Simulation summary

| compound | symmetry | system | observed | functional | remark | electrical resistivity at 300 K [μΩ cm] |
|---|---|---|---|---|---|---|
| Ti4GaAlN2 | #187 | - | - | PBEsol | - | 21 |
| Ti2NbCN2 | #44 | - | - | PBEsol | - | 17 |
| V2GaC | #160 | - | - | PBEsol | - | 15 |
| MgRhPdZn | F-43m | - | - | PBEsol | - | 5 |
| LiNiAl2 | #225 | - | - | r²SCAN | - | 5 |
| Zr5CN4 | P-6m2 | - | - | r²SCAN | - | 93 |
| face-centered cubic Au | - | - | resistivity 2.2 μΩ cm (fcc, 293 K) | PBEsol | - | 2 |
| ordered Hf0.5Ti0.5C | #59 | - | - | PBEsol | - | 16 |
| CuIn | #191 | - | - | r²SCAN | - | 9 |
| PdInSn | #186 | - | - | r²SCAN | - | 14 |
| Sr2AuAl | #160 | - | - | PBEsol | - | 39 |
| Nb3In | #123 | - | - | r²SCAN | - | 29 |
| Au2InSn3 | P-4m2 | - | - | PBEsol | - | 19 |
| ZrRu4Al3 | #123 | - | - | r²SCAN | - | 15 |
| ZrNbAl6 | #12 | - | - | r²SCAN | - | 18 |
| Sc2Ir | #139 | - | - | PBEsol | - | 36 |
| TaW2MoP4 | #25 | - | - | PBEsol | - | 17 |
| HfTaNbSi6 | #3 | - | - | PBEsol | - | 15 |
| Mg2CuSn | #123 | - | - | PBEsol | - | 8 |
| NbRuSi | #129 | on the lattice of NbCoSi | - | PBEsol | - | 23 |
| CaLiAuAl | #36 | - | - | r²SCAN | - | 25 |
| NiAg7 | Fm-3m | - | - | PBEsol | - | 3 |
| Ti6BAs2 | #189 | on the lattice of Ti6BP2 | - | r²SCAN | doubtful | 32 |
| PdCoO2 delafossite | - | at 2.5 GPa | PdCoO2 (R-3m) at ambient pressure: resistivity 3.05 μΩ cm (in the basal plane, 295 K, ion-beam-patterned bars) | PBEsol | - | 4 |
| Ru4Zn2AlGe | #123 | - | - | r²SCAN | - | 14 |
| IrCu | #141 | on the lattice of IrRh | - | r²SCAN | - | 28 |
| Y3C | #166 | - | - | PBEsol | - | 94 |
| NbTiC2 | P4/mmm | on the lattice of ZrTiC2 | - | r²SCAN | - | 32 |
| MgZr3 | Pmm2 | - | - | PBEsol | - | 110 |
| La2NiSi3 | #25 | - | - | r²SCAN | - | 69 |
| Ti4CN3 | #164 | - | - | r²SCAN | - | 28 |
| NbTa2Mo6 | #162 | - | - | r²SCAN | - | 5 |